[DFT-PBE] PdFeZn2 (P4/mmm): net spin moment = 0.56 μB per atom
[DFT (LDA)] SnSi2C3 (Cmc21): hole effective mass (harmonic mean over directions) = 0.639 m₀
[PBE0@PBE] cadmium indium selenide (C2): theoretical energy gap = 2.40 eV; vs measured: CdIn2Se4 (phase not stated): band gap = 1.55 eV (298 K)
[PET-OMat-S (machine-learned potential)] TaMnAl10 (P312): c44 = 82.45 GPa
[DFT-PBEsol] Al4SbAs3 (Amm2): softest optical mode frequency at q = 0 (negative if unstable) = 52.72 1/cm
[DFT-PBE] Cu2Co2AsSb (P4mm): net spin moment = 0.08 μB per atom
[DFT-PBE] LiScMn2O4 (Pmmm): density of states within about 0.4 eV of the Fermi energy = 0.288 states/eV per atom, maximum atom-resolved spin moment = 2.883 Bohr magnetons
[DFT-PBEsol] GeSi3O8 (C2), (001) biaxial strain, ε = -1.6%: energy relative to the unstrained structure = 1.829 meV/atom, avg. in-plane stress (+ = tension) = -0.830 GPa
[MACE-MPA-0 (machine-learned potential)] Ruddlesden–Popper Sr3Co2O5Cl2, (001) biaxial strain, ε = -1%: energy relative to the unstrained structure = 1.386 meV/atom, avg. in-plane stress (+ = tension) = -1.361 GPa
[DFT-HSE06] Hf2TiSiO8 (I-4m2): theoretical min. direct gap = 5.431 eV
[DFT-PBEsol] AlCu (P63/mmc): softest optical mode frequency at q = 0 (negative if unstable) = 158.4 1/cm
[DFT-PBEsol] AuBiTe2O8 (P2) (remark: doubtful: the cell's symmetry or starting geometry may have kept it from a lower structure): hole effective mass (harmonic mean over directions) = 2.380 m₀
[GW (G0W0 from PBE)] Al4P3As (Amm2), (001) biaxial strain, ε = +2%: theoretical min. direct gap = 1.974 eV
[DFT-PBE] BaSrHf2O6 (Cmmm) (remark: without LO-TO splitting): maximum zone-center phonon frequency (no LO-TO splitting) = 763 1/cm
[HSE06@PBE] brucite-type CdH2O2, +4.5% [11-20] uniaxial strain: theoretical energy gap = 3.18 eV; vs measured: CdH2O2 (P-3m1): band gap = 4.45 eV (nanostructure, 40 nm, optical absorption)
[AM05+U] tetragonal strontium titanate, (001) biaxial strain, ε = -1% (remark: doubtful): hole effective mass (harmonic mean over directions) = 1.598 m₀
[DFT-PBE] vacancy-ordered double perovskite Cs2PdCl6 (Fm-3m): a-axis length = 10.55 Å, crystallographic density D_x = 3.312 g/cm3, avg. NN distance r_NN = 2.658 Å; vs measured: a = 10.16 Å (K2PtCl6 type)
[mBJ] GeSnS2 (P4mm): electron effective mass m* = 0.52 m₀
[DFT-PBE] ScAuGe (P63mc), P = 10 GPa (remark: doubtful): density of states within about 0.2 eV of the Fermi energy = 0.192 states/eV per atom
[revPBE] PtCoO2 delafossite (remark: doubtful): density of states within about 0.2 eV of the Fermi energy = 0.182 states/eV per atom
[MACE-MPA-0 (machine-learned potential)] Ba3HfTi2O9 (Pmm2), (001) biaxial strain, ε = -0.8%: cell volume per atom = 13.8 Å³/atom
[DFT (LDA)] antimony selenide, 2D form: electron effective mass m* = 0.12 m₀
[PET-MAD-S 1.6 (machine-learned potential)] ScTeCl, 2D form, +3% equibiaxial in-plane strain: energy relative to the unstrained structure = 12.19 meV/atom, mean in-plane stress (σ_xx + σ_yy)/2 (negative in compression) = 1.368 N/m
[DFT (LDA)] manganese sulfide (I-4m2): net spin moment = 0.00 μB per atom
[DFT-PBE] FeCoW2O8 (P2), (001) biaxial strain, ε = +3%: cell volume per atom = 11.6 Å³/atom
[MS2] Pt4GeSi3 (Pm), (010) biaxial strain, ε = +1%: density of states within about 0.2 eV of the Fermi energy = 0.234 states/eV per atom
[SCAN] PdS2 (Pbca) (remark: doubtful: it includes the strain energy of another functional's geometry): ΔH_f = -0.37 eV atom⁻¹; vs measured: formation enthalpy = -81.2 kJ/mol, or -0.281 eV/atom (298 K)
[rev-vdW-DF2] ScGe2SbTe5 (P3m1), (0001) biaxial strain, ε = +1%: cell volume per atom = 29.5 Å³/atom
[DFT-PBE] CrNiF4 (Cmmm) (remark: not the ground state): density of states within about 0.2 eV of the Fermi energy = 0.578 states/eV per atom, spin polarisation of the electronic states near the Fermi level = -50.05 %, maximum atom-resolved spin moment = 2.999 Bohr magnetons
[DFT-PBEsol] CSi7 (R3), (0001) biaxial strain, ε = +1.6%: lattice strain Δd/d_0 of the (0001) planes = -0.870 %
[DFT-PBEsol] Ga2NAs (P3m1), -2.4% biaxial strain in the (0001) plane: energy relative to the unstrained structure = 12.23 meV/atom, avg. in-plane stress (+ = tension) = -4.891 GPa
[DFT-PBEsol] InAl2Sb3 (P3m1), +0.5% [0001] uniaxial strain: cell volume per atom = 31.1 Å³/atom